First-principles data

monoclinic (NO)(ClF2) [No. 11]
functional: HSE06+D3
computed least direct gap: 3.22 eV
density: 2.11 g/cm³
energy above competing phases: 42 meV/atom

trigonal LiSr2MnH6 [No. 164]
functional: hybrid DFT (HSE06)
computed least direct gap: 2.99 eV

monoclinic BiTaO4 [No. 13]
functional: hybrid DFT (HSE06)
computed least direct gap: 3.97 eV
computed band gap with spin-orbit coupling: 3.20 eV
density: 9.44 g/cm³
energy above competing phases: 35 meV/atom
observed: BiTaO4 (P-1): band gap = 2.77 eV (powder, UV-visible diffuse reflectance); BiTaO4 (phase not stated): band gap = 2.6 eV, density = 9.149 g/cm³ (from XRD lattice parameters)

monoclinic GeWO4 [No. 9]
functional: r2SCAN+D4
computed least direct gap: 1.26 eV

matlockite-type PbBrF
functional: hybrid DFT (HSE06)
computed least direct gap: 3.59 eV
density: 7.32 g/cm³
energy above competing phases: -18 meV/atom

orthorhombic Rb2As3 [No. 69]
functional: hybrid DFT (HSE06)
computed least direct gap: 0.94 eV

antifluorite Li2Se [Fm-3m]
functional: hybrid DFT (HSE06)
computed least direct gap: 4.44 eV

monoclinic Rb2Sr2Zn2Te7 [No. 12]
functional: r2SCAN+rVV10
computed least direct gap: 1.11 eV

orthorhombic Cu2SiSe3 [No. 44]
functional: hybrid DFT (HSE06)
computed least direct gap: 0.57 eV

rhombohedral Bi2SnTe4 [No. 166]
functional: hybrid DFT (HSE06)
computed least direct gap: 0.84 eV

monoclinic CsWO3(OH) [No. 14]
functional: hybrid DFT (HSE06)
computed least direct gap: 6.38 eV

monoclinic BeB2S4 [No. 7]
functional: DFT (r2SCAN)
computed least direct gap: 3.27 eV

monoclinic Na2Ga2S3 [No. 12]
functional: DFT (r2SCAN)
computed least direct gap: 2.41 eV

Y2O2IBr [R3m]
functional: hybrid DFT (HSE06)
computed least direct gap: 3.44 eV

hexagonal NaSnAs [No. 186]
functional: DFT (r2SCAN)
computed least direct gap: 0.83 eV
observed: smallest direct gap = 0.76 eV (powder, diffuse reflectance)

monoclinic ordered LiSn0.5Ge0.5S2 [No. 5]
functional: r2SCAN+rVV10
computed least direct gap: 2.38 eV